First-principles data

zincblende cadmium(II) sulfide
functional: BEEF-vdW
lattice constant a: 5.967 Å
experiment: a = 5.835 Å (zincblende)

Mg10Si3O14(OH)4 (#34)
functional: AM05
calculated Eg: 5.12 eV

AlB2-type vanadium diboride (#191)
functional: r2SCAN+rVV10
volume: 7.7 Å³ per atom
experiment: volume 7.93 Å³/atom (295 K, diffraction)

terbium iron garnet (TbIG)
functional: B3LYP
remark: 4f moments left out
Fe spin moment: 3.96 Bohr magnetons

zirconium tin carbide MAX phase (#194)
functional: vdW-DF2
incompressibility: 110 GPa

barium boride (#221)
functional: BLYP
incompressibility: 137 GPa

tetragonal thallium indium telluride (#140)
functional: MS2
E_f: -0.33 eV atom⁻¹

paratellurite (tellurium(IV) oxide)
functional: r2SCAN+D4
volume: 14.7 Å³ per atom
experiment: volume 14.66 Å³/atom (diffraction)

A15 trimolybdenum silicide (#223)
functional: PBEsol
lattice constant a: 4.861 Å
experiment: a = 4.89 Å

LiInS2 (Pna21), on the r2SCAN structure
functional: G0W0@r2SCAN
calculated Eg: 3.90 eV
experiment: band gap 3.57 eV (orthorhombic, direct)

rocksalt thorium(IV) carbide (#225)
functional: HSE06
E_f: -0.37 eV atom⁻¹
experiment: formation enthalpy -29.6 kcal/mol (298.15 K, combustion calorimetry)

ReB4 (P63/mmc)
functional: vdW-DF-cx
volume: 8.0 Å³ per atom

B20 RuGe
functional: r2SCANh
calculated minimum direct band gap: 0.69 eV
experiment: band gap 0.15 eV (B20 cubic, ceramic, electrical resistivity)

zinc-blende ZnSe (F-43m)
functional: HSE06
lattice constant a: 5.705 Å
experiment: a = 5.67 Å (zincblende, 300 K)

low-temperature argyrodite Ag8SnSe6
functional: r2SCAN0
remark: it relaxed far from the starting structure
calculated minimum direct band gap: 1.64 eV
experiment: optical gap 0.83 eV (β', 295 K, absorption edge)

antifluorite dimagnesium stannide
functional: LDA
E_f: -0.24 eV atom⁻¹
experiment: formation enthalpy -76.57 kJ/mol (antifluorite, 300 K)